Within PBEsol, Mg2Pt4Pd2B (I4/mmm) is found to have a frequency of the lowest Γ-point optical mode (negative values denote imaginary frequencies) of 59.79 cm-1, a basal-plane ρe-ph at room temperature of 15.38 μΩ cm, a phonon resistivity ρph parallel to c at room temperature of 16.94 μΩ cm, an e-ph coupling constant of 0.172 and an electronic mean free path at room temperature of 13.27 nm.
Within PBEsol, ruthenium monoboride (P-6m2) is found to have a bulk modulus of 333 GPa. Measurements on it find a bulk modulus of 261 GPa (powder).
Al3Pd (P2_1/m) was studied in r²SCAN, where its ρ_calc equals 5.067 g/cm3, its ⟨dNN⟩ equals 2.635 angstrom, its unit-cell edge length a equals 5.332 angstrom, its lattice parameter b equals 2.940 angstrom, its c equals 8.109 angstrom and its conventional unit-cell parameter β equals 105.0 degrees. As measured, Al3Pd (phase not stated) has a density of 4.583 g/cm³ (X-ray).
Within r²SCAN, Fr2KTl3Cl6 (Amm2) is found to have a reciprocal of the direction-averaged inverse hole effective mass of 0.856 m0.